NaGeO6I (P312, no. 149) by HSE06 (remark: without LO-TO splitting) => ω_max(Γ) 742 1/cm
Ni5AuSn6 (R-3, no. 148), at 12 GPa by r2SCAN => a 6.763 Å, c-axis length 14.98 Å, mass density 10.10 g/cc, mean distance to the closest neighbouring atom 2.492 Å, shortest center-to-vertex distance in the Ni coordination polyhedron 2.484 Å, longest center-to-vertex distance in the Ni coordination polyhedron 2.660 Å
ordered Hg0.25Zn0.75S0.25Te0.75 (R3m, no. 160) by Stillinger-Weber (force field) (remark: without LO-TO splitting) => ω_max(Γ) 398 1/cm
TaPd5 (Cmmm), +1.6% biaxial strain in the (010) plane by PBEsol (remark: without LO-TO splitting) => ω_max(Γ) 213 1/cm
HgSe (Pnma) by BEEF-vdW => average volume per atom 33 Å³ per atom [experimental value: HgSe (F-43m): volume 28.07 Å³/atom (diffraction)]
In2AlP2Sb (P3m1), on the lattice of In2AlP2As by B1WC => calculated direct band gap 1.375 eV
cubic MgTi2O4, +2% uniaxial strain along [001] by r2SCAN (remark: without LO-TO splitting) => ω_max(Γ) 643 1/cm
Pt2Cu2Al (I4/mmm) by HSE06 => heat of formation -0.7 eV atom⁻¹
WTiMo2Te8 (Pmm2, no. 25), at 2 GPa by rVV10 => lowest optical-branch frequency at the BZ center (negative for an imaginary mode) 27.64 1/cm
K2CdSiSe4 (I-4, no. 82) by rev-vdW-DF2 => average volume per atom 30 Å³ per atom
MoPtNi2 (I4/mmm) by PET-OMat-S (machine-learned potential) => lowest optical-branch frequency at the BZ center (negative for an imaginary mode) 142.2 1/cm
vacancy-ordered double perovskite Cs2SnBr6 (Fm-3m) by N12 => lowest optical-branch frequency at the BZ center (negative for an imaginary mode) 19.46 1/cm, average ε_∞ 3.122, direction-averaged n(0) 1.767, Δn (n_e − n_o) 0.000
ordered Sr0.5Ca1.5Zn (P4mm, no. 99) by r²SCAN+SOC => average volume per atom 32 Å³ per atom
MgTiRu2 (P4/mmm, no. 123) by PBEsol+SOC => calculated energy band gap 0.0 eV
AcInF6 (R-3m, no. 166), at 8 GPa by r2SCAN => calculated energy band gap 6.2 eV
Sc2ZnC (P63/mmc) by PET-OMat-S (machine-learned potential) => bulk modulus 71 GPa